Calculated properties

1. Ru<sub>2</sub>RhNiMg<sub>4</sub>Sb<sub>4</sub> (#23): PET-OMat-S (machine-learned potential) bulk modulus 83 GPa
2. Zn<sub>2</sub>BeMgTe<sub>4</sub> (#156): PET-MAD-S 1.6 (machine-learned potential) bulk modulus 44 GPa
3. SrAg2GeSi (I4mm): PET-OMat-S (machine-learned potential) bulk modulus 63 GPa
4. BiIn<sub>3</sub>Au<sub>2</sub>Ni<sub>10</sub> (#47): MACE-MPA-0 (machine-learned potential) bulk modulus 136 GPa
5. PdOsSc<sub>2</sub> (#123), lattice fixed to that of Sc<sub>2</sub>OsNi: DFT-PBEsol bulk modulus 194 GPa
6. Sn<sub>6</sub>NO (#148), lattice fixed to that of V<sub>6</sub>NO: DFT-r2SCAN bulk modulus 759 GPa
7. rutile NbO<sub>2</sub>: DFT-r2SCAN bulk modulus 259 GPa; vs experimental value: NbO2 (distorted rutile (alpha), I41/a): bulk modulus 236 GPa (single crystal, ultrasonic measurements)
8. GaRbP (#12): DFT-PBEsol bulk modulus 30 GPa